DFT-PBEsol gives RhTaZr2 in P4/mmm (on the lattice of Ti2TaRh) a ρ_0λ within the basal plane of 6.738 10⁻¹⁶ Ω m² and a c-axis resistivity–mean free path product of 10.13 10⁻¹⁶ Ω m².
rVV10 predicts that MoNb3S8 in R3m has a formation energy per atom of -1.11 eV/atom.
HSE06+D3 gives InHBr2 in P63/mmc (remark: without LO-TO splitting) a highest optical phonon frequency at Γ of 950 cm^-1.
OFR2 predicts that TiRuAl2 in P4/mmm has a volume of 14.7 A^3/atom.
DFT-r2SCAN gives Ni5Ta in P-62m a calculated VBM–CBM gap of 0.00 eV.
DFT-PBEsol gives Zn3Ir3Mg2 in Amm2 a bulk elastic modulus of 158 GPa.
DFT-r2SCAN gives Co4LuY3 in Cm (at 2.5 GPa) a largest Co–ligand distance in the first coordination shell of 2.198 angstrom and a ΔV/V of -3.002 %.
WC predicts that Cu2NaTlSe2 in P-3m1 (remark: doubtful: the gap is so narrow that the bands may be inverted) has a m_h* (harmonic average over directions) of 0.108 m0.
DFT-PBEsol gives K2Na2TiTe4 in C222 (+1% biaxial strain in the (100) plane) a volume of 39.7 A^3/atom.
DFT-PBEsol gives Ag3CaSi2 in P6/mmm a formation energy per atom of -0.11 eV/atom.
revTPSS predicts that PbMgSnSe3 in Imm2 has a volume of 25.7 A^3/atom.
PET-OMAD-S (machine-learned potential) predicts that TiYGe in P4/nmm has a volume of 20.3 A^3/atom. In the lab, TiYGe (P4/nmm) shows a volume of 20.85 Å³/atom (diffraction).
DFT-PBEsol predicts that LiHfIrGe in F-43m has a m_h* (harmonic average over directions) of 0.632 m0, a Hill shear modulus of 76.51 GPa, an aggregate Young's modulus Y (VRH) of 199.2 GPa, a C11 of 226.8 GPa and a C12 of 138.3 GPa.
DFT-PBEsol predicts that RuLaBa2O6 in P-1 (+0.5% biaxial strain in the (100) plane) (remark: not the ground state; without LO-TO splitting) has a highest optical phonon frequency at Γ of 725 cm^-1.
DFT-HSE06 gives Y2O in Fddd a volume of 20.1 A^3/atom.
DFT-HSE06 gives Bi2Ba4O in I4mm a calculated direct gap E_g,dir of 1.123 eV.
PBEsol+D3(BJ) predicts that SnAlBaH in P3m1 has a conduction-band effective mass of 0.47 m0.
SG4 gives Al2Co3Mo3 in R32 (at 8 GPa) a density of states within about 0.2 eV of the Fermi energy of 0.837 states/eV per atom.
M06-SX predicts that ZnCd2Mg2Se5 in Imm2 (on the lattice of Mg2Cd2ZnS5) has a calculated direct gap E_g,dir of 3.011 eV.
PET-MAD-S 1.6 (machine-learned potential) predicts that Ru3W in P4/mmm has a volume of 14.2 A^3/atom.
DFT (LDA) predicts that GaNaSiO4 in I-4 has a lowest q = 0 optical phonon frequency ν_opt (minus sign if imaginary) of 127.0 cm^-1.
DFT-PBEsol gives Pt3S2SeOTe2 in Cm a volume of 19.4 A^3/atom.
SevenNet-0+D3(BJ) (machine-learned potential) gives SnSrK2S4 in I-42m (-1.5% biaxial strain in the (001) plane) a volume of 25.4 A^3/atom.
DFT (LDA) gives LaNi3Si in P4mm (on the lattice of LaPd3Si) a density of states within about 0.2 eV of the Fermi energy of 0.872 states/eV per atom.